Calculated properties

ZrMoN2 [P-6m2, hexagonal], (11-20)-oriented surface, 7.3 Å thick film by GGA-PBEsol => electron work function 3.82 eV
PtPdSe4 [P21/c, monoclinic], (010)-oriented surface, 8.7 Å thick film by revPBE => electron work function 4.78 eV
HfWNi4, film, in (100) orientation,, thickness ≈ 8 Å, indexed as {001} in the underlying tetragonal cell by DFT-LDA => electron work function 4.61 eV
In3NAs2 [I-4m2, tetragonal], (100)-oriented surface, 8.1 Å thick film by HSEsol (remark: doubtful: the step to a band edge, which was taken from another method's bands, may not hold here) => electron work function 4.96 eV
In2BiTe3, (10-10) film, about 8 Å thick ({211} on the underlying cubic axes) by PW91 => electron work function 4.17 eV
RuCuAl4 [P4/nmm, tetragonal], (100)-oriented surface, 8.3 Å thick film by r²SCAN+SOC => electron work function 4.17 eV
TaWMo [Fmm2, orthorhombic], (100)-oriented surface, 4.8 Å thick film by r²SCAN => electron work function 3.98 eV
Sc5InN6 [C2/m, monoclinic], (100)-oriented surface, 4.8 Å thick film by RPBE => electron work function 3.01 eV
PdNiSi [P-62m, hexagonal], (10-10)-oriented surface, 16.0 Å thick film by GGA-PBE => electron work function 4.70 eV
Ti [Fm-3m], (111) surface, 9.5 Å film by vdW-DF-cx => electron work function 4.63 eV; vs measured: Ti (P63/mmc): work function 4.3 eV
MoP2 (molybdenum diphosphide) [Cmc21, orthorhombic], (010)-oriented surface, 11.1 Å thick film by GGA-PBEsol => electron work function 4.84 eV
Sb2Te3 (antimony(III) telluride) [Immm, orthorhombic], (100)-oriented surface, 8.6 Å thick film by GGA-PBE (remark: doubtful: the cells may differ in a second way, such as a distortion that only some of them made, so their differences needn't come from the stated change) => electron work function 4.30 eV; vs measured: Sb2Te3 (R-3m): work function 4.45 eV
RuIr [R-3m, rhombohedral], (11-20)-oriented surface, 5.4 Å thick film by GGA-PBE => electron work function 4.77 eV
W5Mo2 [Fmmm], (100) surface, 4.8 Å film by GGA-PBE => electron work function 4.17 eV
WMoSi4 [C2/m, monoclinic], (100)-oriented surface, 7.8 Å thick film by DFT-LDA => electron work function 4.64 eV
Ta2N (ditantalum nitride) [P-3m1, trigonal], (10-10)-oriented surface, 5.4 Å thick film by DFT-LDA => electron work function 4.25 eV
t-tellurium, (10-11)-oriented surface, 5.3 Å thick film by HSE => electron work function 5.44 eV; vs measured: Te (P3121): work function 4.73 eV (approximate, photoelectric threshold)
fluorite-type Al2Cu [Fm-3m, cubic], (110)-oriented surface, 8.1 Å thick film by PBEsol+D3(BJ) => electron work function 4.53 eV
TaVRu2 [P4/mmm, tetragonal], (110)-oriented surface, 4.1 Å thick film by GGA-PBE => electron work function 4.18 eV
Ag2CuIn [P3m1], (11-20) surface, 7.4 Å film by GGA-PBE => electron work function 4.16 eV
3R-tantalum disulfide, atomically thin sheet, 4 monolayers by DFT-LDA => electron work function 6.21 eV; vs measured: TaS2 (P63/mmc): work function 5.6 eV
ZrSeTe [P3m1, trigonal], atomically thin sheet, 3 monolayers by GGA-PBEsol (remark: doubtful) => electron work function 5.06 eV
SnPtS2Te2, atomically thin sheet by rev-vdW-DF2 => electron work function 4.58 eV
Sn4As3 [R-3m, rhombohedral], (10-11)-oriented surface, 7.2 Å thick film by DFT-LDA => electron work function 4.57 eV